## Sc-substituted AlN in the layered hexagonal phase, kept flat, with Sc at 41.7% cation-site occupancy, on a wurtzite-phase (0001) template at -3% epitaxial strain, single quasirandom Al28Sc20N48 supercell
PBEsol results
remark: not checked against measurements
unit-cell edge length a: 3.219 Å
cell length c: 4.569 Å

## wurtzite AlN co-doped with Mg (16.7% of cation sites) and Ti (16.7% of cation sites), (0001) film, +1% biaxial strain, one Al32Mg8Ti8N48 SQS
LDA results
remark: not checked against measurements
unit-cell edge length a: 3.200 Å
cell length c: 4.903 Å

## perovskite BaTiO3 with 2 Y for Ba and 1 Ba vacancy in 8 formula units, lowest arrangement found, stress-free, space group P4mm, pseudocubic axes a ≤ b ≤ c
LDA results
remark: not checked against measurements; functionals give different forms of the perovskite cell
unit-cell edge length a: 3.833 Å
lattice parameter b: 3.833 Å
unit-cell dimension c: 4.096 Å
cell volume divided by the number of formula units: 60.18 Å3
mean interoctahedral B–X–B bond angle: 161.6 degrees

## Hf0.5Zr0.5O2:Ce (Pca2₁, Ce on 6.25% of cation sites), unstressed, disorder represented by a single Hf15Zr15Ce2O64 quasirandom cell
LDA results
unit-cell edge length a: 5.215 Å
lattice constant b: 5.025 Å
cell length c: 5.042 Å

## Cd-doped polar orthorhombic ZrO2 (Pca2₁) with Cd on 3.12% of cation sites and charge-compensating vacancies on 1.56% of O sites, unstressed, disorder represented by a single Zr31CdO63 quasirandom cell
r²SCAN results
remark: not checked against measurements
unit-cell edge length a: 5.287 Å
lattice constant b: 5.073 Å
cell length c: 5.116 Å

## L21 SnNi2Sc
RPBE results
lattice parameter along the a axis: 6.328 Å
experimental value: a = 6.228 Å (diffraction)

## (Al, F) co-doped rutile TiO2 with 1 Al replacing Ti and 1 F replacing O in 8 formula units, energetically preferred among sampled configurations, (110) thin film coherent with RuO2, Cm structure, axes a ≤ b of the rutile parent cell
r²SCAN+rVV10 results
remark: not checked against measurements
unit-cell edge length a: 4.482 Å
lattice parameter b: 4.482 Å
unit-cell dimension c: 3.106 Å
cell volume divided by the number of formula units: 31.18 Å3
greatest deviation of any interaxial angle from 90°: 1.3 degrees

## Heusler SnNi2Lu (Fm-3m)
r²SCAN results
lattice parameter along the a axis: 6.342 Å
experimental value: a = 6.345 Å (diffraction)